Simulation summary

ordered Cd0.8Zn0.2Te (R3m); HSE06 hybrid DFT; theoretical direct band gap: 1.52 eV; theoretical band gap with SOC: 1.21 eV [measured: Cd0.8Zn0.2Te (alloy, F-43m): optical gap 1.57 eV (300 K, transmission cut-on energy, optical transmission); Cd0.8Zn0.2Te (alloy, F-43m): band gap 1.57 eV (300 K, optical transmission cut-on)]
AgMgGaTe3 (Cm); r²SCAN+rVV10; heat of formation: -0.51 eV per atom
chalcopyrite MgSnSb2, (110) surface; r²SCAN+rVV10; surface energy: 0.61 J/m^2
Ag3Sn2Si3P6 (I-43m); G₀W₀@r²SCAN; G0W0 Fermi surface complexity factor for electrons: 5.3; G0W0 electron effective mass along the lightest direction: 0.34 m_0; electron effective mass m* from one-shot GW along the axis of largest mass: 0.34 m_0; assured electron complexity factor (G0W0): 5.3; assured DOS mass md* for electrons from G₀W₀: 1.02 m_0